At the r2SCAN level, BaSrCuP₂ (space group Cmc2₁) (-1% biaxial strain in the (001) plane) shows a longest distance from Sr to its first shell of neighbours of 3.385 Å and a strain normal to the (001) plane of 1.100 %. According to PBEsol, ordered YP₀.₂₅Sb₀.₇₅ (space group Cmmm) has an energy of formation of -1.28 eV per atom. According to PBEsol, In₄Al₃P₆As (space group R3m) has a calculated band gap of 1.05 eV. At the WC level, Cu₂SrSnSe₄ (space group I-42m) (remark: doubtful: it relaxed to a cell whose proportions differ from the given one's by over 8%) shows an energy of formation of -0.63 eV per atom. According to r2SCAN, HfNbCGe (space group P-3m1) (-1.2% biaxial strain in the (11-20) plane) has a density of states within about 0.2 eV of the Fermi level of 0.367 states/eV per atom, an energy relative to the unstrained cell of 4.502 meV/atom and a mean in-plane stress, positive in tension of -3.987 GPa. At the PBEsol level, Fr₂ZrH₆ (space group P-3m1) shows an elastic constant C13 of 9.31 GPa, an elastic constant C33 of 15.85 GPa, an elastic constant C44 of 10.73 GPa, a Poisson's ratio (Hill average) of 0.242, a longitudinal speed of sound in a polycrystal of 2.246 km/s and a transverse speed of sound in a polycrystal of 1.310 km/s. According to HSE06, rutile SnO2 (space group P42/mnm) (+0.8% uniaxial strain along [110]) has a calculated band gap of 2.88 eV. In the lab, unstrained SnO2 (P42/mnm) shows a band gap of 3.6 eV (300 K, optical). According to GAM, cesium manganese bromide (CsMnBr₃) (space group Pm-3m) has a calculated band gap of 2.81 eV. According to r2SCAN, BaAgAsS4 (space group I-4) (remark: doubtful) has a hole mass (harmonic mean over directions) of 1.702 m_e. According to r2SCAN, Zn₂Cd₃S₃Te₂ (space group R3m) has a shear modulus (Hill average) of 19.37 GPa, a Young's modulus (Hill average) of 51.91 GPa, an elastic constant C11 of 82.96 GPa, an elastic constant C12 of 38.83 GPa and an elastic constant C13 of 36.18 GPa. At the PBEsol level, MoWC2 (space group P-6m2) shows a volume of 10.2 Å³ per atom. At the HSE06 level, Pb₂TiBiSe₆ (space group R-3) (-2% biaxial strain in the (0001) plane) shows a density of states within about 0.2 eV of the Fermi level of 0.348 states/eV per atom. According to PET-OMat-S+D3(BJ) (machine-learned potential), ScSb₃Se₄Te₂ (space group Cm) has an energy of formation of -0.53 eV per atom. According to r2SCAN+D3(BJ), HfZr₃Se₆Te₂ (space group P3m1) (at 3 GPa) has a volume of 24.8 Å³ per atom. At the LAK level, BaPtGe (space group P2₁3) shows a density of states within about 0.4 eV of the Fermi level of 0.268 states/eV per atom. At the r2SCAN level, Fe₁₀CoPd (space group C2/m) shows a shortest distance from Fe to its first shell of neighbours of 2.440 Å and a longest distance from Fe to its first shell of neighbours of 2.976 Å.